PBEsol gives Li2HgGeS2Te2 (Fmm2) an atomic volume of 25.2 Å3/atom.

PET-OMAD-S (machine-learned potential) gives Cu5Sr (No. 216) an atomic volume of 14.9 Å3/atom. In the lab, Cu5Sr (P6/mmm) shows a volume of 16.21 Å³/atom (diffraction).

rVV10 predicts that Hf3PtS3Se5 (No. 156) (+1% biaxial strain parallel to (0001)) has an atomic volume of 24.0 Å3/atom.

r2SCAN gives BaCa2I6 (No. 162) an atomic volume of 46.2 Å3/atom.

PBEsol predicts that AgNNi3 (No. 221) has an atomic volume of 10.7 Å3/atom.

HSE06+D3 predicts that Cl6PdS2 (No. 2) (at 4 gigapascals) has an atomic volume of 21.7 Å3/atom.

PET-MAD-S 1.6 (machine-learned potential) predicts that CdMgTe5Zn3 (No. 160) has an atomic volume of 30.8 Å3/atom.

PET-OMAD-S (machine-learned potential) gives NiAs-type MgS (P63/mmc) an atomic volume of 17.5 Å3/atom. Measurements on MgS (Fm-3m) find a volume of 17.61 Å³/atom (diffraction).

LDA predicts that NaRbTe (F-43m) has an atomic volume of 39.5 Å3/atom.

PBEsol gives AgW3 (No. 71) an atomic volume of 15.9 Å3/atom.

r2SCAN gives magnesium silicide (No. 225) (+1.5% biaxial strain parallel to (110)) an atomic volume of 21.7 Å3/atom. Experiment gives unstrained Mg2Si (Fm-3m) a volume of 21.34 Å³/atom (diffraction).

HSE06 predicts that C6PbSi5 (No. 25) has an atomic volume of 11.3 Å3/atom.

EAM (force field) predicts that Co2CuTa (No. 123) (remark: doubtful: it relaxed to a cell whose proportions differ from the given one's by over 8%) has an atomic volume of 12.4 Å3/atom.

PBEsol gives BaBiBrCa (No. 166) an atomic volume of 38.2 Å3/atom.

PET-MAD-S 1.6 (machine-learned potential) gives famatinite Cu3S4Sb (No. 121) (+2.4% biaxial strain parallel to (100)) an atomic volume of 19.7 Å3/atom. In the lab, unstrained Cu3S4Sb (I-42m) shows a volume of 19.49 Å³/atom (diffraction).

PET-OMAD-S (machine-learned potential) gives HfNb3P2 (I4mm) an atomic volume of 16.1 Å3/atom.